DFT results

hexagonal barium zirconium selenide (P = 3 GPa) was studied in MACE-MPA-0 (machine-learned potential), where its mean atomic volume equals 27 Å³/atom.

AlGaN2 [Cm] (biaxial ε∥ = -3.6%, (100) plane) was studied in CHGNet 0.3.0 (machine-learned potential), where its mean atomic volume equals 11 Å³/atom.

Within rigid-ion Morse (force field), SnGeSi2O8 [Imm2] (biaxial ε∥ = +1%, (001) plane) is found to have a mean atomic volume of 10 Å³/atom.

CdSbS2Br [C2/m] (under uniaxial strain of +1.5% in the [100] direction) was studied in PET-MAD-S 1.6 (machine-learned potential), where its mean atomic volume equals 26 Å³/atom. Measurements on unstrained CdSbS2Br (C2/m) find a volume of 24.56 Å³/atom (293 K, diffraction).

zirconium(IV) oxide (ZrO2) [P42/nmc] (biaxial ε∥ = -2%, (001) plane) was studied in rigid-ion Morse (force field) (remark: doubtful), where its mean atomic volume equals 11 Å³/atom. Measurements on unstrained ZrO2 (P42/nmc) find a volume of 11.16 Å³/atom (diffraction).

Within DFT-PBE, MgMn2Se3 [Cmcm] (+3% biaxial strain in the (001) plane) is found to have a mean atomic volume of 21 Å³/atom.

Within DFT (LDA), GeSi3 [Cmcm] is found to have a mean atomic volume of 20 Å³/atom.

Within PET-OMAD-S (machine-learned potential), CoNi2GeSi2 [Pmm2] (at 4 GPa) is found to have a mean atomic volume of 11 Å³/atom.